Q: What does OFR2 give for CuMg4 in C2/m, monoclinic?
A: The volume is 19.8 Å³ per atom.

Task: estimate the r2SCAN result for the ScLa3O6(11-23) surface in R-3, rhombohedral.
Answer: surface energy 0.99 J/m²

Q: What does r2SCAN give for Sc6Se2S in P2_1/c, monoclinic?
A: The formation energy is -1.24 eV per atom.

Q: What does RPBE give for the (11-26) surface of Zr3O in R32?
A: The adsorption energy of H by RPBE is -1.153 eV.

Q: What does PBE0 give for CuZr7O16 in P1?
A: The density is 5.88 g/cm³ and the energy above competing phases is 140 meV/atom.

Q: What does r2SCAN+rVV10 give for MnCaC in P4/nmm, tetragonal?
A: The net magnetic moment is 0.00 μB per atom.

Q: What does HSE06 give for α-GaGeTe?
A: The calculated least direct gap is 0.67 eV and the calculated band gap with spin-orbit coupling is 0.58 eV.

Q: What does r2SCAN give for cubic ZrBaO3 in Pm-3m, cubic?
A: The calculated band gap is 3.68 eV.
In experiments on it, the optical gap is 4.76 eV (assuming an indirect gap, at an unstated temperature, from a Tauc plot of transmission, on a single crystal).

Task: estimate the r2SCAN result for Al3BC3 in P6_3/mmc, hexagonal.
Answer: density 2.68 g/cm³, energy above competing phases 6 meV/atom and cohesive energy 5.91 eV/atom
Experimentally, Al3BC3 (phase not stated) has a density of 2.58 g/cm³ (ceramic).

Task: estimate the optB86b-vdW result for SnBi4Te7 in P-3m1, trigonal.
Answer: volume 34.2 Å³ per atom

Task: estimate the HSE06+D3 result for InAsO3 in Pnma, orthorhombic.
Answer: volume 12.2 Å³ per atom

Q: What does DD-r2SCANH with spin-orbit coupling give for PtSnSe in P213?
A: The calculated band gap is 0.75 eV.